We ran DFT-r2SCAN on Ba1 Bi1 Cd1 F1 (No. 129) (remark: doubtful: the cell is unstable against strain in DFT) and found that its shear modulus (Hill average) is 17.84 GPa, its Young's modulus (Hill average) is 46.57 GPa, its elastic constant C11 is 87.50 GPa, its elastic constant C12 is 18.37 GPa, its elastic constant C13 is 28.86 GPa and its elastic constant C33 is 44.44 GPa. When CdHgSSe (P3m1) is calculated with Stillinger-Weber (force field), the shear modulus (Hill average) is 28.42 GPa, the Young's modulus (Hill average) is 73.17 GPa, the elastic constant C11 is 96.49 GPa, the elastic constant C12 is 38.15 GPa, the elastic constant C13 is 35.97 GPa and the elastic constant C33 is 103.4 GPa. In experiments on GaSb (F-43m), the shear modulus is 34.2 GPa (isotropic average of measured elastic constants). In experiments on GaSb (cubic, F-43m), the Young's modulus is 76 GPa (298 K). When wurtzite gallium(III) antimonide (No. 186) is calculated with DFT-r2SCAN, the shear modulus (Hill average) is 33.30 GPa, the Young's modulus (Hill average) is 82.85 GPa, the elastic constant C11 is 101.5 GPa, the elastic constant C12 is 36.97 GPa and the elastic constant C13 is 21.30 GPa. We ran DFT-r2SCAN on S2 Se1 Sn3 (No. 164) (same cell size and shape as Cd3S2Se) and found that its shear modulus (Hill average) is 32.47 GPa, its Young's modulus (Hill average) is 88.77 GPa, its elastic constant C11 is 159.6 GPa, its elastic constant C12 is 68.52 GPa, its elastic constant C13 is 106.5 GPa and its elastic constant C33 is 119.4 GPa. When GaP (F-43m) is measured, the shear modulus is 56 GPa (polycrystal, 298 K) and the Young's modulus is 140 GPa. When wurtzite GaP (P63mc) is calculated with DFT (LDA), the shear modulus (Hill average) is 55.21 GPa, the Young's modulus (Hill average) is 137.5 GPa, the elastic constant C11 is 171.2 GPa, the elastic constant C12 is 57.48 GPa and the elastic constant C13 is 38.19 GPa. When Au1 In1 Sb2 (No. 160) is calculated with PET-MAD-S 1.6 (machine-learned potential), the shear modulus (Hill average) is 7.64 GPa, the Young's modulus (Hill average) is 21.85 GPa, the elastic constant C11 is 62.30 GPa, the elastic constant C12 is 44.26 GPa, the elastic constant C13 is 46.64 GPa and the elastic constant C33 is 66.18 GPa. When B2 Fe5 Ge1 (No. 140) is calculated with PET-OMat-S (machine-learned potential), the shear modulus (Hill average) is 94.39 GPa, the Young's modulus (Hill average) is 239.2 GPa, the elastic constant C11 is 309.4 GPa, the elastic constant C12 is 131.1 GPa, the elastic constant C13 is 121.1 GPa and the elastic constant C33 is 207.5 GPa. When Cd2 Mg2 Te5 Zn1 (No. 160) is calculated with SevenNet-0 (machine-learned potential), the shear modulus (Hill average) is 11.46 GPa, the Young's modulus (Hill average) is 31.14 GPa, the elastic constant C11 is 53.68 GPa, the elastic constant C12 is 28.62 GPa, the elastic constant C13 is 26.51 GPa and the elastic constant C33 is 58.77 GPa. When Cd1 Hg1 Se1 Te1 (No. 160) is calculated with Stillinger-Weber (force field), the shear modulus (Hill average) is 19.50 GPa, the Young's modulus (Hill average) is 51.36 GPa, the elastic constant C11 is 75.37 GPa, the elastic constant C12 is 34.50 GPa, the elastic constant C13 is 30.77 GPa and the elastic constant C33 is 77.19 GPa. When Ti4Si3Ge (P2/m) is calculated with PET-OMat-S (machine-learned potential), the shear modulus (Hill average) is 53.78 GPa, the Young's modulus (Hill average) is 140.7 GPa, the Poisson's ratio (Hill average) is 0.308, the longitudinal speed of sound in a polycrystal is 6.365 km/s, the transverse speed of sound in a polycrystal is 3.353 km/s and the elastic Debye temperature is 451.4 K. When Gd2GaAlO6 (C2/m) is calculated with MACE-MPA-0 (machine-learned potential), the shear modulus (Hill average) is 71.56 GPa and the Young's modulus (Hill average) is 186.4 GPa. When B2 Co1 Mn1 (No. 11) is calculated with MACE-MPA-0 (machine-learned potential) (remark: not the ground state), the shear modulus (Hill average) is 148.2 GPa, the Young's modulus (Hill average) is 361.4 GPa, the Poisson's ratio (Hill average) is 0.220, the longitudinal speed of sound in a polycrystal is 7.536 km/s, the transverse speed of sound in a polycrystal is 4.517 km/s and the elastic Debye temperature is 752.0 K. Measurements on Cu (Fm-3m) find a shear modulus of 46 GPa (fcc), a Young's modulus of 125 GPa (fcc), a C11 of 168 GPa (fcc, single crystal), a C12 of 122 GPa, a C44 of 75.4 GPa (cubic, single crystal, 298 K) and a Poisson's ratio of 0.34 (fcc, 293 K). When fcc copper is calculated with DFT (LDA) (remark: doubtful), the shear modulus (Hill average) is 65.54 GPa, the Young's modulus (Hill average) is 177.3 GPa, the elastic constant C11 is 245.7 GPa, the elastic constant C12 is 178.3 GPa, the elastic constant C44 is 102.1 GPa and the Poisson's ratio (Hill average) is 0.353. We ran DFT-PBE on Bi1 K1 Te2 (No. 166) (same cell size and shape as TlBiTe2) and found that its shear modulus (Hill average) is 16.21 GPa, its Young's modulus (Hill average) is 41.37 GPa, its elastic constant C11 is 55.93 GPa, its elastic constant C12 is 15.94 GPa and its elastic constant C13 is 23.04 GPa. When strontium aluminum niobate (Sr2AlNbO6) (No. 123) is calculated with MACE-MPA-0 (machine-learned potential), the shear modulus (Hill average) is 97.29 GPa, the Young's modulus (Hill average) is 242.2 GPa, the elastic constant C11 is 316.9 GPa, the elastic constant C12 is 94.00 GPa, the elastic constant C13 is 95.07 GPa and the elastic constant C33 is 235.2 GPa. We ran MACE-MPA-0 (machine-learned potential) on Al2 Lu1 O6 Y1 (No. 164) and found that its shear modulus (Hill average) is 84.76 GPa, its Young's modulus (Hill average) is 218.4 GPa, its elastic constant C11 is 241.6 GPa, its elastic constant C12 is 115.8 GPa, its elastic constant C13 is 142.2 GPa and its elastic constant C33 is 273.9 GPa. When C2 Si1 Ti1 (No. 156) is calculated with PET-OMat-S (machine-learned potential), the shear modulus (Hill average) is 79.95 GPa, the Young's modulus (Hill average) is 208.1 GPa, the elastic constant C11 is 318.7 GPa, the elastic constant C12 is 101.1 GPa, the elastic constant C13 is 98.04 GPa and the elastic constant C33 is 342.9 GPa. When Cs3 F4 Rb1 (No. 65) is calculated with DFT-PBE, the shear modulus (Hill average) is 10.22 GPa and the Young's modulus (Hill average) is 26.47 GPa. When ZrSe2 (P-3m1) is calculated with vdW-DF-cx, the shear modulus (Hill average) is 29.16 GPa, the Young's modulus (Hill average) is 70.22 GPa, the elastic constant C11 is 118.6 GPa, the elastic constant C12 is 24.85 GPa, the elastic constant C13 is 12.75 GPa and the elastic constant C33 is 50.94 GPa. We ran SevenNet-0 (machine-learned potential) on Hg1 Mg3 S3 Se1 (No. 156) and found that its shear modulus (Hill average) is 15.96 GPa, its Young's modulus (Hill average) is 43.03 GPa, its elastic constant C11 is 69.24 GPa, its elastic constant C12 is 38.54 GPa, its elastic constant C13 is 32.05 GPa and its elastic constant C33 is 81.04 GPa. When GaAl2Bi3 (P3m1) (on the lattice of GaAl2Sb3) is calculated with PET-MAD-S 1.6 (machine-learned potential), the shear modulus (Hill average) is 24.05 GPa, the Young's modulus (Hill average) is 64.24 GPa, the elastic constant C11 is 104.3 GPa, the elastic constant C12 is 48.95 GPa, the elastic constant C13 is 42.13 GPa and the elastic constant C33 is 110.9 GPa. We ran PET-OMat-S+D3(BJ) (machine-learned potential) on In2Te5 (I4/m) and found that its shear modulus (Hill average) is 16.03 GPa, its Young's modulus (Hill average) is 39.43 GPa, its elastic constant C11 is 48.16 GPa, its elastic constant C12 is 8.77 GPa, its elastic constant C13 is 11.76 GPa and its elastic constant C33 is 60.08 GPa. When Ni2 Pd1 Pt1 (No. 65) is calculated with MACE-MPA-0 (machine-learned potential), the shear modulus (Hill average) is 80.38 GPa, the Young's modulus (Hill average) is 212.9 GPa, the Poisson's ratio (Hill average) is 0.324, the longitudinal speed of sound in a polycrystal is 4.861 km/s, the transverse speed of sound in a polycrystal is 2.478 km/s and the elastic Debye temperature is 349.1 K. We ran PET-OMat-S+D3(BJ) (machine-learned potential) on Ga1 In3 Se4 (No. 156) and found that its shear modulus (Hill average) is 13.04 GPa, its Young's modulus (Hill average) is 33.84 GPa, its elastic constant C11 is 65.86 GPa, its elastic constant C12 is 22.82 GPa, its elastic constant C13 is 12.09 GPa and its elastic constant C33 is 37.59 GPa.